{"formula": "LiInF4", "sg": "Pbcn, No. 60", "measured": "volume = 11.54 Å³/atom (diffraction)", "xc": "DFT (r2SCAN)", "volume [Å³ per atom]": 11.5}
{"formula": "BiCd(BF4)F6", "sg": "P2_1/c, No. 14", "xc": "DFT (r2SCAN)", "volume [Å³ per atom]": 13.6}
{"formula": "BaSr3S4", "sg": "P4/mmm, No. 123", "xc": "r²SCAN+rVV10", "volume [Å³ per atom]": 28.7}
{"formula": "CoRuAl2", "sg": "P4/mmm, No. 123", "xc": "DFT (r2SCAN)", "volume [Å³ per atom]": 12.4}